DFT results

DFT-PBEsol gives Eu₄SeTe₃ in R3̄m a ρ_calc of 7.159 g/cc, an average nearest-neighbor distance of 3.123 angstrom, a lattice constant a of 4.437 angstrom, a cell length c of 43.66 angstrom and an average nearest-neighbor distance at the 6-coordinate Eu site of 3.143 angstrom.
DFT-HSE06 gives Mg₂LiInSe₄ in Cm a computed minimum direct band gap of 2.272 eV.
DFT-PBEsol predicts that Mg₃ZnZr₄Rh₄ in I4mm has a formation enthalpy of -0.52 eV/atom.
PBEsol+SOC predicts that RhCuAl₂ in Fm3̄m has a density of states within about 0.2 eV of the Fermi energy of 0.351 states/eV per atom.
DFT-HSE06 gives SrZn2AlGe in I4mm an elastic constant C33 of 128.4 GPa, an elastic constant C44 of 54.25 GPa, a Poisson's ratio (Voigt–Reuss–Hill average) of 0.175, a polycrystalline P-wave velocity of 4.864 km s⁻¹, a vt (polycrystal) of 3.052 km s⁻¹ and a Debye temperature from elastic wave velocities of 364.1 K.
LDA (VWN) predicts that YPtNi in Imma (remark: doubtful: the average over energy may be far from the value at the Fermi level itself, and can even change the other way) has a density of states within about 0.2 eV of the Fermi energy of 0.554 states/eV per atom.
PET-MAD-S 1.6 (machine-learned potential) gives Ga₂Al₂PN₃ in R3m an elastic constant C44 of 74.66 GPa, a Poisson's ratio (Voigt–Reuss–Hill average) of 0.284, an empirically predicted hardness HV of 12.20 GPa, a polycrystalline P-wave velocity of 7.855 km s⁻¹, a vt (polycrystal) of 4.313 km s⁻¹ and a Debye temperature from elastic wave velocities of 613.0 K.
DFT-PBEsol predicts that CaOBr in C2/m has a computed minimum direct band gap of 3.452 eV.
CHGNet 0.3.0 (machine-learned potential) predicts that Pb₂SnSTe₂ in P3m1 (at p = 1.5 GPa) has a volume of 30.5 Å³/atom.
rVV10 gives AsBi₂P₃ in Cm a volume of 27.0 Å³/atom.
optB88-vdW predicts that rhombohedral Sb₂Te₃ (-0.8% strain applied along the [11̄00] axis) has a volume of 33.4 Å³/atom. Measurements on unstrained Sb2Te3 (R-3m) find a volume of 31.24 Å³/atom (diffraction).
MN12-SX predicts that W₃MoSe₈ in P6̄m2 (lattice parameters set to W₃MoS₈ values) has a computed minimum direct band gap of 2.121 eV.
DFT-PBEsol predicts that InGaAl₃As₅ in R3m has a formation enthalpy of -0.35 eV/atom.
DFT-PBEsol predicts that K₄H₂ClBr in P2/m (+3% biaxial strain in (001), no Poisson relaxation) (remark: without LO-TO splitting) has an ω_max(Γ) of 556 1/cm.
PET-OMAD-S (machine-learned potential) gives In₅AlSb₅As in P3m1 an elastic constant C44 of 19.88 GPa, a Poisson's ratio (Voigt–Reuss–Hill average) of 0.287, an empirically predicted hardness HV of 3.425 GPa, a polycrystalline P-wave velocity of 3.728 km s⁻¹, a vt (polycrystal) of 2.038 km s⁻¹ and a Debye temperature from elastic wave velocities of 211.9 K.
rVV10 predicts that Hg₃S₂Se in C2 has a lattice constant a of 7.463 angstrom, a b lattice parameter of 4.266 angstrom, a cell length c of 9.769 angstrom, a ρ_calc of 7.953 g/cc, an average nearest-neighbor distance of 2.461 angstrom and an average bond length from Hg to its 2 closest atoms of 2.484 angstrom.